smithsonite (ZnCO3) (R-3c), at 6 GPa; PET-MAD-S 1.6 (machine-learned potential); lattice thermal conductivity at 300 K, averaged over x, y and z: 7.683 W/(m K); κ_L perpendicular to c at 300 K: 7.381 W/(m K); lattice thermal conductivity κ_L along c at 300 K: 8.289 W/(m K); Tr(κ_L)/3 at 300 K with zero isotopic mass variance: 7.835 W/(m K) [observed: ZnCO3 (R-3c): thermal conductivity = 3.31 W/(m K) (polycrystal, 99% dense, 308 K, measured on a machined disk); ZnCO3 (R-3c) at ambient pressure: thermal conductivity = 3.43 W/(m K) (polycrystal, 97% dense, 308 K, steady state); ZnCO3 (smithsonite, R-3c) at ambient pressure: thermal conductivity = 2.56 W/(m K) (298 K)]
InLaSe2 (No. 31); r²SCAN (remark: doubtful); lattice thermal conductivity at 300 K, averaged over x, y and z: 1.192 W/(m K); Tr(κ_L)/3 at 300 K with zero isotopic mass variance: 1.195 W/(m K)